First-principles data

At the optB88-vdW level, germanium selenide (Pmn21) shows a wavenumber of the lowest-lying optical phonon at the Brillouin zone centre (negative if imaginary) of 48.50 cm-1. At the HSE level, ScZr2ZnN (P4/mmm) shows a wavenumber of the lowest-lying optical phonon at the Brillouin zone centre (negative if imaginary) of 136.3 cm-1. At the SG4 level, Ba2AlAu (P3m1) (at the lattice parameters of Ba2MgAu) shows a computed energy gap of 0.00 eV. According to GGA-PBEsol, hexagonal barium bromide (uniaxial [1-100] strain of +3%) has an energy relative to the unstrained structure of 2.794 meV/atom and an axial stress under uniaxial loading (tensile positive) of 0.911 GPa. According to r²SCAN, TiCu3 (Pm-3m) has a mean atomic volume of 13.1 Å³/atom. According to HSE, HfTaAg (P4/nmm) has a mean atomic volume of 19.0 Å³/atom. At the MACE-MPA-0 (machine-learned potential) level, MgAgCu2 (I4/mmm) shows a mean atomic volume of 15.0 Å³/atom. According to r²SCAN, Be4Te3O (P-43m) has a mean atomic volume of 17.7 Å³/atom. According to SCAN+rVV10, Ga2SiGeTe2 (Cm) has a mean atomic volume of 27.1 Å³/atom. According to GGA-PBEsol, germanium (R-3m) has a mean atomic volume of 19.0 Å³/atom. Measurements on Ge (Fd-3m) find a volume of 22.63 Å³/atom (298 K, diffraction). According to r2SCAN+rVV10, PdNi2Ge4 (R-3m) (under biaxial strain of +4.5% in the (0001) plane) has a mean atomic volume of 16.0 Å³/atom. According to evGW0@r2SCAN, ordered In0.75Ga0.25Se (R3m) (+3% (0001) biaxial strain, out-of-plane dimension fixed) has a computed energy gap of 0.79 eV.